| crystal | space group | method | bulk modulus B_0 [GPa] | measured |
|---|---|---|---|---|
| Ag2HfF6 | P-62m, No. 189 | r2SCAN meta-GGA | 89 | - |
| HfTe2 | R-3m, No. 166 | r2SCAN+rVV10 | 26 | - |
| BaAl2 | Fd-3m, No. 227 | r2SCAN meta-GGA | 44 | - |
| CaPb2UO6 | P2_1/c, No. 14 | r2SCAN meta-GGA | 54 | - |
| MgCN2 | R-3m, No. 166 | r2SCAN meta-GGA | 106 | - |
| La3TiSb5 | P6_3/mcm, No. 193 | r2SCAN+rVV10 | 65 | - |
| SrLaPt2P2 | P-3m1, No. 164 | r2SCAN meta-GGA | 104 | - |
| 1T-HfS2 | P-3m1 | r2SCAN+rVV10 | 39 | bulk modulus = 31.9 GPa |
| VB4O7 | Cmcm | r2SCAN+U | 220 | - |
| Tl4SiS4 | Cc | r2SCAN+rVV10 | 23 | - |
| Au4Zn3Al | I4/mmm, No. 139 | r2SCAN meta-GGA | 137 | - |
| Ho2Te5 | Cmcm, No. 63 | r2SCAN+rVV10 | 52 | - |
| SbBO3 | P-1, No. 2 | r2SCAN+rVV10 | 31 | - |
| La2Mg3Co2Al | Cm, No. 8 | r2SCAN meta-GGA | 53 | - |
| La4GeS3 | I4/mmm, No. 139 | r2SCAN+rVV10 | 78 | - |
| ScHf3Ni4 | Pm, No. 6 | r2SCAN meta-GGA | 145 | - |
| Sr2ScIr4Ge3 | P-4m2 | r2SCAN meta-GGA | 127 | - |
| Ni4AuZn5 | P4/mmm, No. 123 | r2SCAN meta-GGA | 159 | - |
| TiCu5Ga2 | P4/mmm, No. 123 | r2SCAN meta-GGA | 147 | - |
| orthorhombic CsPbCl3 | Pnma, No. 62 | r2SCAN+rVV10 | 24 | bulk modulus = 25.4 GPa (3D perovskite, single crystal, equation-of-state fit to published single-crystal X-ray data) |
| GaAlSbAs | R3m, No. 160 | r2SCAN+rVV10 | 63 | - |
| Sr3LaTi2O8 | P1 | r2SCAN+U | 131 | - |
| Pb2Cu7(AsO4)6 | P-1, No. 2 | r2SCAN meta-GGA | 89 | - |
| La3CS2 | C2/c, No. 15 | r2SCAN meta-GGA | 83 | - |